PBE+U run on Mn2SrK2F8 [R-3m] finished: cell volume per atom = 18.8 Å³ per atom
PBEsol run on cubic scandium dodecaboride, -0.75% equibiaxial strain in (110) finished: cell volume per atom = 7.6 Å³ per atom; vs experiment: unstrained ScB12 (Fm-3m): volume 7.80 Å³/atom (diffraction)
r2SCAN run on Hg7SeSTe5 [Cm] finished: cell volume per atom = 33.2 Å³ per atom
PET-MAD-S 1.6 (machine-learned potential) run on WMoC2 [Pmm2] finished: cell volume per atom = 10.5 Å³ per atom
PET-OMat-S (machine-learned potential) run on Pd2Si (dipalladium silicide) [Fm-3m] finished: cell volume per atom = 15.6 Å³ per atom; vs experiment: Pd2Si (P-62m): volume 13.94 Å³/atom (diffraction)
MACE-MPA-0 (machine-learned potential) run on GeSi5N8 [Pm], -3% biaxial strain in the (001) plane finished: cell volume per atom = 10.5 Å³ per atom
r2SCAN run on Zn5Se2Te3 [Cm] finished: cell volume per atom = 26.1 Å³ per atom
PET-OMAD-S (machine-learned potential) run on MoSiC2 [P6_3mc], at 6 GPa finished: cell volume per atom = 11.1 Å³ per atom